Simulation summary

When a (100) slab of Ge2 Ni1 Ti1 (Pmn2$_{1}$) (film 3.9 angstroms in thickness) is calculated with PET-OMat-S (machine-learned potential), the surface energy σ is 1.04 J/m². When a (100) slab of Na1 P1 Zn1 (P4/nmm) (film 12.0 angstroms in thickness) is calculated with PBE+D3, the E$_{vac}$ − E$_{CBM}$ is 2.62 eV. We ran PET-OMat-S (machine-learned potential) on GaAlAsSb (R3m) and found that its V/N is 26.7 Å3/atom. We ran LAK on a (110) slab of In2 O3 (C2/m) (film 12.7 angstroms in thickness) and found that its E$_{vac}$ − E$_{CBM}$ is 4.72 eV. Experimentally, In2 O3 (Ia-3) has an electron affinity of 4.5 eV. We ran PBEsol on neutral Sn$_\text{Mg}$ (site 1 of 2) in ordered MgSn$_{0.5}$Si$_{0.5}$N$_{2}$ (I$\bar{4}$) (pure-element reservoirs, 32-atom supercell) and found that its E$_{f}$ is 4.50 eV. We ran r2SCAN on Ga$_\text{Co}$ in Co1 Fe2 Ni1 (P4/mmm) (with 25% gallium) and found that its N(E) within ~0.4 eV of E$_{F}$ is 0.730 states/eV per atom, its spin polarization P close to the Fermi level is -59.26 %, its M$_{tot}$ per cell is 28.84 μ_B and its maximum spin magnetic moment on a single atom is 2.775 μ_B. We ran LDA on Al1 As2 B3 P2 (R3m) and found that its Θ$_{D}$ (elastic) is 669.8 K. When Au1 Pb4 Pd1 (I422) is calculated with LDA, the N(E) within ~0.4 eV of E$_{F}$ is 0.457 states/eV per atom. When neutral V$_\text{Zr}$ in S1 Si1 Zr1 (Cmme) (+1.6% biaxial (110) strain, 24-atom supercell, elemental reference states) is calculated with MACE-MPA-0 (machine-learned potential), the E$_{f}$ is 4.16 eV. When a two-dimensional crystal of O1 Pb1 (Pmn2$_{1}$) (3 monolayers) is calculated with HSE06@PBE, the calculated smallest direct gap is 2.811 eV. Experiment gives bulk O1 Pb1 (P4/nmm) a smallest direct gap of 2.84 eV (300 K, optical absorption). We ran LDA on a (100) slab of As2 Ca1 Fe1 Mn1 (I$\bar{4}$m2) (film 3.8 angstroms in thickness) and found that its work function φ is 4.45 eV. When the (11-20) surface of BaCaF4 (R-3m) (4.1 Å film) is calculated with revPBE (remark: doubtful), the calculated smallest direct gap is 6.640 eV. We ran PBEsol on Pt5Rh3 (I4/mmm) and found that its Θ$_{D}$ (elastic) is 335.3 K. When neutral B$_\text{i}$ in C15 HfZn$_{2}$ (Fd$\bar{3}$m) (Hf-rich case, periodic cell with 24 atoms) is calculated with PET-OMat-S (machine-learned potential), the E$_{f}$ is 1.41 eV. When Pd2Ni2AuIn5 (Pm) is calculated with PET-OMat-S (machine-learned potential), the bulk modulus B is 94 GPa. We ran LDA on a two-dimensional crystal of ordered GeAs$_{0.5}$P$_{0.5}$ and found that its ionisation energy is 5.64 eV.